{"compound": "monoclinic beryllium arsenide BeAs2", "space_group": "C2/c, no. 15", "system": "-0.8% (001) biaxial strain", "method": "HSE", "a [angstrom]": 10.57, "b-axis length [angstrom]": 10.57, "cell parameter along the c axis [angstrom]": 8.393, "mass per unit volume [g/cm3]": 4.745, "average nearest-neighbor distance ⟨d_NN⟩ [angstrom]": 2.220, "d_min(As–first shell) [angstrom]": 2.195}
{"compound": "stannite Cu2CdSnS4", "space_group": "I-42m, no. 121", "system": "uniaxial [110] strain of +1%", "method": "HSE", "a [angstrom]": 5.647, "cell parameter along the c axis [angstrom]": 10.84, "mass per unit volume [g/cm3]": 4.675, "average nearest-neighbor distance ⟨d_NN⟩ [angstrom]": 2.380, "d_min(Sn–first shell) [angstrom]": 2.416, "longest Sn bond length in the first coordination shell [angstrom]": 2.419, "expt.": "unstrained Cu2CdSnS4 (stannite, I-42m): a = 5.586, c = 10.834 Å (300 K); unstrained Cu2CdSnS4 (tetragonal, I-42m): density 4.75 g/cm³"}
{"compound": "orthorhombic indium zinc nitride In2ZnN", "space_group": "Cmcm, no. 63", "system": "uniaxial [100] strain of -1.5%", "method": "r²SCAN", "a [angstrom]": 3.302, "b-axis length [angstrom]": 16.55, "cell parameter along the c axis [angstrom]": 4.914, "mass per unit volume [g/cm3]": 7.641, "average nearest-neighbor distance ⟨d_NN⟩ [angstrom]": 2.409, "d_min(In–first shell) [angstrom]": 2.277}
{"compound": "hexagonal Cu3Bi intermetallic", "space_group": "P6_3/mmc, no. 194", "method": "r²SCAN", "a [angstrom]": 5.954, "cell parameter along the c axis [angstrom]": 4.170, "mass per unit volume [g/cm3]": 10.37, "average nearest-neighbor distance ⟨d_NN⟩ [angstrom]": 2.602, "shortest Bi–X distance (X any atom) [angstrom]": 2.882}
{"compound": "Pb4SnS2Se3", "space_group": "R-3m", "system": "+2% biaxial strain in the (0001) plane", "method": "r²SCAN", "a [angstrom]": 4.375, "cell parameter along the c axis [angstrom]": 51.45, "mass per unit volume [g/cm3]": 7.293, "average nearest-neighbor distance ⟨d_NN⟩ [angstrom]": 3.032, "d_min(Pb–first shell) [angstrom]": 3.018, "longest Pb bond length in the first coordination shell [angstrom]": 3.099}
{"compound": "trigonal barium strontium aluminum oxide BaSrAl4O8", "space_group": "P-31m, no. 162", "method": "HSE", "a [angstrom]": 5.269, "cell parameter along the c axis [angstrom]": 7.929, "mass per unit volume [g/cm3]": 4.014, "average nearest-neighbor distance ⟨d_NN⟩ [angstrom]": 1.899}
{"compound": "tetragonal Zr4Ti4CuAg3 intermetallic", "space_group": "I4mm, no. 107", "method": "r²SCAN", "a [angstrom]": 4.917, "cell parameter along the c axis [angstrom]": 18.56, "mass per unit volume [g/cm3]": 6.985, "average nearest-neighbor distance ⟨d_NN⟩ [angstrom]": 2.823}
{"compound": "monoclinic tungsten tin sulfide WSn2S6", "space_group": "C2/m, no. 12", "system": "uniaxial [010] strain of +2%", "method": "r2SCAN+rVV10", "a [angstrom]": 15.96, "b-axis length [angstrom]": 3.597, "cell parameter along the c axis [angstrom]": 7.244, "mass per unit volume [g/cm3]": 5.003, "average nearest-neighbor distance ⟨d_NN⟩ [angstrom]": 2.471, "d_min(W–first shell) [angstrom]": 2.366}
{"compound": "orthorhombic CuAgGa4As2Te4", "space_group": "C222, no. 21", "method": "HSE", "a [angstrom]": 5.924, "b-axis length [angstrom]": 18.43, "cell parameter along the c axis [angstrom]": 5.923, "mass per unit volume [g/cm3]": 5.705, "average nearest-neighbor distance ⟨d_NN⟩ [angstrom]": 2.556, "d_min(Ga–first shell) [angstrom]": 2.494}
{"compound": "monoclinic C2Cl6Zn", "space_group": "P2_1/c, no. 14", "system": "pressure: 2 GPa", "method": "HSE06+D3", "a [angstrom]": 5.402, "b-axis length [angstrom]": 8.623, "cell parameter along the c axis [angstrom]": 9.973, "mass per unit volume [g/cm3]": 2.505, "average nearest-neighbor distance ⟨d_NN⟩ [angstrom]": 1.784}
{"compound": "tetragonal Fe3CoAl4 intermetallic", "space_group": "P4/mmm, no. 123", "method": "GGA-PBEsol", "a [angstrom]": 2.838, "cell parameter along the c axis [angstrom]": 11.37, "mass per unit volume [g/cm3]": 6.065, "average nearest-neighbor distance ⟨d_NN⟩ [angstrom]": 2.458, "d_min(Co–first shell) [angstrom]": 2.460, "longest Co bond length in the first coordination shell [angstrom]": 2.460}
{"compound": "GdY2Ag3In3", "space_group": "Amm2", "method": "GGA-PBEsol", "a [angstrom]": 4.008, "b-axis length [angstrom]": 13.26, "cell parameter along the c axis [angstrom]": 7.653, "mass per unit volume [g/cm3]": 8.188, "average nearest-neighbor distance ⟨d_NN⟩ [angstrom]": 2.910, "d_min(In–first shell) [angstrom]": 2.811}
{"compound": "monoclinic tin oxide Sn3O4", "space_group": "P2_1/c, no. 14", "system": "+3% (100) biaxial strain", "method": "r2SCAN+rVV10", "a [angstrom]": 7.980, "b-axis length [angstrom]": 4.992, "cell parameter along the c axis [angstrom]": 5.934, "mass per unit volume [g/cm3]": 5.925, "average nearest-neighbor distance ⟨d_NN⟩ [angstrom]": 2.081, "d_min(Sn–first shell) [angstrom]": 2.062}
{"compound": "orthorhombic Ba2HfOS3", "space_group": "Immm, no. 71", "method": "r²SCAN", "a [angstrom]": 4.128, "b-axis length [angstrom]": 5.031, "cell parameter along the c axis [angstrom]": 16.26, "mass per unit volume [g/cm3]": 5.560, "average nearest-neighbor distance ⟨d_NN⟩ [angstrom]": 2.590}
{"compound": "Tl2MnSnTe4", "space_group": "I-42m", "method": "r²SCAN", "a [angstrom]": 8.644, "cell parameter along the c axis [angstrom]": 7.132, "mass per unit volume [g/cm3]": 6.811, "average nearest-neighbor distance ⟨d_NN⟩ [angstrom]": 2.978, "d_min(Mn–first shell) [angstrom]": 2.781, "longest Mn bond length in the first coordination shell [angstrom]": 2.781, "expt.": "a = 8.45 Å"}
{"compound": "monoclinic Cd2Zn4STe2Se3", "space_group": "Cm, no. 8", "system": "-1% (001) biaxial strain", "method": "HSE", "a [angstrom]": 21.63, "b-axis length [angstrom]": 4.170, "cell parameter along the c axis [angstrom]": 7.321, "mass per unit volume [g/cm3]": 5.379, "average nearest-neighbor distance ⟨d_NN⟩ [angstrom]": 2.488, "d_min(S–first shell) [angstrom]": 2.334}
{"compound": "orthorhombic hafnium zirconium nitride HfZr2N", "space_group": "Cmc2_1, no. 36", "system": "-1.5% (010) biaxial strain", "method": "r²SCAN", "a [angstrom]": 3.184, "b-axis length [angstrom]": 17.20, "cell parameter along the c axis [angstrom]": 5.121, "mass per unit volume [g/cm3]": 8.879, "average nearest-neighbor distance ⟨d_NN⟩ [angstrom]": 2.229, "d_min(N–first shell) [angstrom]": 2.175}
{"compound": "rhombohedral Sn5S2SeTe2", "space_group": "R-3m, no. 166", "system": "pressure: 4 GPa", "method": "r²SCAN", "a [angstrom]": 4.213, "cell parameter along the c axis [angstrom]": 51.02, "mass per unit volume [g/cm3]": 6.299, "average nearest-neighbor distance ⟨d_NN⟩ [angstrom]": 2.936, "d_min(Te–first shell) [angstrom]": 3.084, "longest Te bond length in the first coordination shell [angstrom]": 3.084}
{"compound": "monoclinic Cd6S2Se3Te", "space_group": "Cm, no. 8", "system": "+0.8% (001) biaxial strain", "method": "HSE", "a [angstrom]": 16.14, "b-axis length [angstrom]": 4.370, "cell parameter along the c axis [angstrom]": 10.23, "mass per unit volume [g/cm3]": 5.271, "average nearest-neighbor distance ⟨d_NN⟩ [angstrom]": 2.617, "d_min(Se–first shell) [angstrom]": 2.628}
{"compound": "hexagonal cadmium molybdenum nitride CdMoN2", "space_group": "P6_3mc, no. 186", "system": "uniaxial [0001] strain of -0.5%", "method": "r²SCAN", "a [angstrom]": 2.970, "cell parameter along the c axis [angstrom]": 12.54, "mass per unit volume [g/cm3]": 8.198, "average nearest-neighbor distance ⟨d_NN⟩ [angstrom]": 2.107, "d_min(Mo–first shell) [angstrom]": 2.078, "longest Mo bond length in the first coordination shell [angstrom]": 2.127}
{"compound": "monoclinic cadmium bismuth oxide CdBi2O4", "space_group": "C2/m, no. 12", "method": "HSE", "a [angstrom]": 12.19, "b-axis length [angstrom]": 3.380, "cell parameter along the c axis [angstrom]": 6.581, "mass per unit volume [g/cm3]": 8.604, "average nearest-neighbor distance ⟨d_NN⟩ [angstrom]": 2.205, "conventional unit-cell parameter β [deg]": 122.2}
{"compound": "MgCo2B2", "space_group": "I4/mmm", "method": "GGA-PBEsol", "a [angstrom]": 3.429, "cell parameter along the c axis [angstrom]": 8.127, "mass per unit volume [g/cm3]": 5.693, "average nearest-neighbor distance ⟨d_NN⟩ [angstrom]": 2.097}
{"compound": "rhombohedral Pb2Cd2S3Te", "space_group": "R3m, no. 160", "method": "HSE", "a [angstrom]": 4.258, "cell parameter along the c axis [angstrom]": 48.84, "mass per unit volume [g/cm3]": 5.606, "average nearest-neighbor distance ⟨d_NN⟩ [angstrom]": 2.710}
{"compound": "Co2Ag2Cu3", "space_group": "Cm", "method": "GGA-PBEsol", "a [angstrom]": 8.596, "b-axis length [angstrom]": 2.636, "cell parameter along the c axis [angstrom]": 7.861, "mass per unit volume [g/cm3]": 9.800, "average nearest-neighbor distance ⟨d_NN⟩ [angstrom]": 2.508, "conventional unit-cell parameter β [deg]": 94.16}